DFT-LDA predicts that GeSi3 [#12] has an average volume per atom of 20 Å³/atom.

GGA-PBE gives MgFeNi2B2 [#21] a magnetic moment of 0.1 Bohr magnetons per atom.

GGA-PBEsol gives CaPbHfTiO6 [#6] (at 6 GPa) (remark: doubtful: the cells may differ in a second way, such as a distortion that only some of them made, so their differences needn't come from the stated change) a calculated band gap of 2.1 eV.

DFT-LDA predicts that Mg3Zn2S5 [I4/mmm] has an average volume per atom of 16 Å³/atom.

PBE+D3(BJ) predicts that ZnGeN2 [P-6m2] (at 1.5 GPa) (remark: doubtful) has a DOS within ~0.2 eV of EF of 0.346 states/eV per atom.

r²SCAN gives 27R-SiC [R3m] an average volume per atom of 10 Å³/atom. In experiments on SiC (R3m), the volume is 10.34 Å³/atom (27-layer polytype, diffraction).

r²SCAN gives CaVBO4 [#37] a largest on-site spin moment of 1.860 μB.

GGA-PBE predicts that ScAlO3 [#160] has a calculated band gap of 4.1 eV.

GGA-PBE predicts that TaSe4 [#124] has a density ρ of 7.110 g/cm^3, a nearest-neighbor distance averaged over all atoms of 2.610 angstrom, a unit-cell parameter a of 5.995 angstrom, a unit-cell parameter c of 6.457 angstrom and a mean distance d_avg of the 5 nearest atoms from the Se site of 2.808 angstrom.

r²SCAN gives TiCrC2 [#166] (remark: doubtful: it includes the strain energy of another functional's geometry) an E_f of -0.4 eV per atom.

GGA-PBE predicts that KIn2CP [#99] (-0.75% biaxial strain in the (110) plane) has an elastic strain energy of 0.770 meV atom⁻¹ and a mean in-plane stress (negative in compression) of -0.581 GPa.

PET-OMat-S+D3(BJ) (machine-learned potential) gives βII-Li3VO4 (-0.75% biaxial strain in the (001) plane) an average volume per atom of 10 Å³/atom. In the lab, unstrained Li3VO4 (Pmn21) shows a volume of 10.65 Å³/atom (diffraction).